Computed values

According to r²SCAN, polar orthorhombic (Pca21) Hf0.5Zr0.5O2 with Sn on 6.25% of the cation sites ((001) film at 0% biaxial strain, one quasi-random Hf15Zr15Sn2O64 cell) (remark: not checked against measurements) has a lattice constant a of 5.275 Å, a lattice constant b of 5.047 Å and a lattice constant c of 5.081 Å. According to r2SCAN+rVV10, polar orthorhombic (Pca21) Hf0.5Zr0.5O2 with Ga on 3.12% of the cation sites and F on 1.56% of the anion sites (stress-free, one quasi-random Zr16Hf15GaO63F cell) (remark: not checked against measurements) has a lattice constant a of 5.254 Å, a lattice constant b of 5.035 Å and a lattice constant c of 5.061 Å. At the r²SCAN level, ZnO (wurtzite), Na content 8.33% and Al content 8.33% of cation sites (stress-free, Zn40Na4Al4O48 SQS supercell, one configuration) (remark: not checked against measurements) shows a lattice constant a of 3.248 Å and a lattice constant c of 5.214 Å. According to r2SCAN+rVV10, Mg/Hf co-substituted AlN in the layered hexagonal phase, kept flat, with cation-site fractions of 16.7% and 16.7%, respectively (stress-free, Al32Mg8Hf8N48 SQS supercell, one configuration) (remark: not checked against measurements) has a lattice constant a of 3.411 Å and a lattice constant c of 4.278 Å. According to r2SCAN+rVV10, a rocksalt MgO/BeO (001) superlattice (2 and 1 cation planes in turn, stress-free, space group Cc, pseudocubic axes a ≤ b) (remark: not checked against measurements; the rock-salt cell is probably only metastable; functionals give different forms of the rock-salt cell; functionals give different space groups) has a lattice constant a of 4.147 Å, a lattice constant b of 4.204 Å, a lattice constant c of 4.131 Å, a volume per formula unit of 18.00 Å³ and a largest deviation of a cell angle from 90° of 0.9 degrees. At the r2SCAN+rVV10 level, rutile TiO2 ((110) film strained 25% of the way to the lattice of SnO2, space group Imma, the ideal rutile cell's axes a ≤ b) (remark: not checked against measurements; its symmetry isn't settled) shows a lattice constant a of 4.584 Å, a lattice constant b of 4.584 Å, a lattice constant c of 3.013 Å, a volume per formula unit of 31.65 Å³ and a largest deviation of a cell angle from 90° of 1.0 degrees. According to LDA, indium-doped Al0.75Sc0.25N, rocksalt phase, doping level 16.7% of cation sites (stress-free, Al28Sc12In8N48 SQS supercell, one configuration) (remark: not checked against measurements) has a lattice constant a of 4.247 Å. At the r2SCAN+rVV10 level, wurtzite AlN with zirconium substituted on 6.25% of cation sites and a compensating cation-vacancy concentration of 2.08% of cation sites ((0001) film, equibiaxial strain -3%, one SQS realization, cell contents Al44Zr3N48) (remark: not checked against measurements) shows a lattice constant a of 3.055 Å and a lattice constant c of 5.060 Å. According to r2SCAN+rVV10, zinc-blende-type AlN alloyed with Hf, with cation-site fractions of 6.25% Hf and 2.08% compensating vacancies (stress-free, Al44Hf3N48 SQS supercell, one configuration) (remark: not checked against measurements) has a lattice constant a of 4.404 Å. According to LDA, substoichiometric polar Pca2_1 ZrO2 with uncompensated oxygen vacancies occupying 1.56% of the O sublattice ((111) film under +2% biaxial epitaxial strain, Zr32O63 cell) (remark: not checked against measurements) has a lattice constant a of 5.254 Å, a lattice constant b of 5.059 Å and a lattice constant c of 5.055 Å. According to r2SCAN+rVV10, perovskite NdLuO3 (stress-free, space group Pnma, pseudocubic axes a ≤ b ≤ c) has a lattice constant a of 4.111 Å, a lattice constant b of 4.111 Å, a lattice constant c of 4.119 Å and a volume per formula unit of 69.56 Å³. According to GGA-PBEsol, zb-Al0.83Sc0.17N:Lu with Lu on 8.33% of cation sites (stress-free, Al36Sc8Lu4N48 SQS supercell, one configuration) (remark: not checked against measurements) has a lattice constant a of 4.513 Å. At the r²SCAN level, orthorhombic IrGe (Pnma, No. 62) (lattice parameters b < a < c) shows a lattice constant a of 5.566 Å, a lattice constant b of 3.583 Å and a lattice constant c of 6.274 Å. In experiments on it, a = 5.611, b = 3.49, c = 6.281 Å (diffraction, on the paper's own axes). At the r2SCAN+rVV10 level, a coherent rutile TiO2/ZrO2 multilayer with periodic (001) stacking (7 and 1 cation planes in turn, stress-free, space group Pmna, the ideal rutile cell's axes a ≤ b) (remark: not checked against measurements) shows a lattice constant a of 4.624 Å, a lattice constant b of 4.624 Å, a lattice constant c of 2.994 Å, a volume per formula unit of 32.00 Å³ and a largest deviation of a cell angle from 90° of 0.6 degrees. According to r2SCAN+rVV10, GaN (wurtzite), Mg content 8.33% and Hf content 8.33% of cation sites ((0001) film, equibiaxial strain +2%, one SQS realization, cell contents Ga40Mg4Hf4N48) (remark: not checked against measurements) has a lattice constant a of 3.293 Å and a lattice constant c of 5.120 Å. At the r²SCAN level, tetragonal LuB4 (P4/mbm, No. 127) shows a lattice constant a of 7.015 Å and a lattice constant c of 3.962 Å. Measurements on LuB4 (P4/mbm) find a = 7.036, c = 3.974 Å (tetragonal). According to GGA-PBEsol, Ca/Zr co-doped rocksalt GaN with 8.33% Ca and 8.33% Zr on the cation sites (stress-free, Ga40Ca4Zr4N48 SQS supercell, one configuration) (remark: not checked against measurements) has a lattice constant a of 4.386 Å. According to LDA, Ca-doped polar orthorhombic Hf0.25Zr0.75O2 (Pca2₁) with Ca on 3.12% of cation sites and charge-compensating vacancies on 1.56% of O sites (stress-free, Zr24Hf7CaO63 SQS supercell, one configuration) (remark: not checked against measurements) has a lattice constant a of 5.207 Å, a lattice constant b of 5.011 Å and a lattice constant c of 5.043 Å. According to r²SCAN, wurtzite Al0.75Sc0.25N with Si on 2.08% of the cation sites and C on 2.08% of the anion sites (stress-free, one quasi-random Al35Sc12SiCN47 cell) (remark: not checked against measurements) has a lattice constant a of 3.224 Å and a lattice constant c of 5.008 Å. According to LDA, layered hexagonal phase of Al0.75Sc0.25N with a lanthanum cation fraction of 16.7%, constrained to stay flat (lattice-matched in plane to wurtzite (0001), biaxially strained by +3%, one SQS supercell (Al28Sc12La8N48)) (remark: not checked against measurements) has a lattice constant a of 3.440 Å and a lattice constant c of 4.576 Å. According to GGA-PBEsol, hexagonal Re3N (P-6m2, No. 187) has a lattice constant a of 2.803 Å and a lattice constant c of 7.108 Å. In the lab, it shows a = 2.811, c = 7.154 Å. At the r²SCAN level, cubic Lu3SnC (Pm-3m, No. 221) shows a lattice constant a of 4.726 Å. At the r2SCAN+rVV10 level, layered hexagonal phase of GaN with a scandium cation fraction of 50%, constrained to stay flat (lattice-matched in plane to wurtzite (0001), biaxially strained by +1%, one SQS supercell (Ga24Sc24N48)) (remark: not checked against measurements) shows a lattice constant a of 3.417 Å and a lattice constant c of 4.647 Å. According to r2SCAN+rVV10, layered hexagonal (held flat) GaN with Y on 4.17% of the cation sites (stress-free, one quasi-random Ga46Y2N48 cell) (remark: not checked against measurements) has a lattice constant a of 3.332 Å and a lattice constant c of 4.705 Å.